DFT results

Formula  Symmetry  Case  Method  Remark  Result  experiment
AlB2-type zirconium boride  -  -  vdW-DF-cx  -  volume 10.2 Å³/atom  volume = 10.18 Å³/atom (diffraction)
B3PAsSb  P3m1  at 4 GPa  sX-LDA  -  volume 13.5 Å³/atom  -
K2Ga2S2TeSe  Pm  -  PET-MAD-S 1.6 (machine-learned potential)  -  volume 32.9 Å³/atom  -
In2Al2P3As  P-4m2  +3% uniaxial strain along [110]  PET-MAD-S 1.6 (machine-learned potential)  -  volume 23.8 Å³/atom  -
Zn3S2Se  P-4m2  -  PBEsol  -  volume 20.2 Å³/atom  -
Ag2HgPbSTe3  Cm  -  r²SCAN  -  formation energy -0.15 eV/atom  -
PdNiGaAl  P4mm  -  PBEsol  -  volume 13.0 Å³/atom  -
TaCu3Al2  P4/mmm  -  SevenNet-0 (machine-learned potential)  doubtful: it relaxed to a cell whose proportions differ from the given one's by over 8%  volume 13.9 Å³/atom  -
ZrTiSb2  R-3m  -  PET-OMat-S (machine-learned potential)  -  elastic constant C44 66.81 GPa; Poisson's ratio (Hill average) 0.321; longitudinal speed of sound in a polycrystal 4.504 km/s; transverse speed of sound in a polycrystal 2.314 km/s; elastic Debye temperature 269.4 K  -
Ba2AlTe4  P2_1/m  -  HSE06  -  density of states within about 0.4 eV of the Fermi level 0.061 states/eV per atom  -
CsCl-type caesium hydride  -  -  AFQMC  -  bulk modulus 15 GPa  bulk modulus = 14.2 GPa (8-coordinate, high-pressure phase)
In2Ga2N3As  Pmm2  +2.4% biaxial strain in the (010) plane  r²SCAN-L  -  density of states within about 0.2 eV of the Fermi level 0.103 states/eV per atom  -
Ga6Se5S  P3m1  +2.4% uniaxial strain along [1-100]  rVV10  -  lowest optical phonon at the zone centre (negative if imaginary) 15.85 cm⁻¹  -
CaZn2P  Cm  -  r²SCAN  doubtful  Poisson's ratio (Hill average) 0.390; longitudinal speed of sound in a polycrystal 4.456 km/s; transverse speed of sound in a polycrystal 1.895 km/s; elastic Debye temperature 234.1 K  -
Al4N3P  Cm  -  PET-MAD-S 1.6+D3(BJ) (machine-learned potential)  -  lowest optical phonon at the zone centre (negative if imaginary) 179.2 cm⁻¹  -
CdHgZn2Se4  Cm  -  PBEsol  -  hole mass (harmonic mean over directions) 0.119 m_e; shear modulus (Hill average) 19.61 GPa; Young's modulus (Hill average) 52.76 GPa; highest zone-centre vibration of the computed cell 209.9 cm⁻¹; Poisson's ratio (Hill average) 0.345; longitudinal speed of sound in a polycrystal 3.646 km/s  -
HfFePt2  P4/mmm  -  rev-vdW-DF2  -  magnetic moment 0.47 μB/atom  -
Ca3W2N6  I4/mmm  -  PBEsol  without LO-TO splitting  highest zone-center phonon 923 cm-1  -
TiSnO4  Pmma  2 + 2 superlattice  r²SCAN  -  mean lattice thermal conductivity at 300 K 9.639 W/(m K); mean lattice thermal conductivity at 300 K with a single isotope of each element 9.710 W/(m K)  -
AgAl4  R-3m  on the lattice of CoAl4  PET-OMat-S (machine-learned potential)  -  lowest optical phonon at the zone centre (negative if imaginary) 89.39 cm⁻¹  -
VTa4TiC6  P-3m1  -  HISS  -  calculated band gap 0.00 eV  -
Pd  Fm-3m  +2.4% uniaxial strain along [110]  HSE06  -  calculated band gap 0.00 eV  unstrained Pd (Fm-3m): band gap = 0 eV (a metal, no gap)
Na2InPb  F-43m  -  PBEsol  -  volume 26.8 Å³/atom  -
VZn3  Fm-3m  -  HISS  doubtful: differences from other cells or methods may come from unequal k-meshes, smearings or other settings  largest spin moment on one atom 2.499 μB  -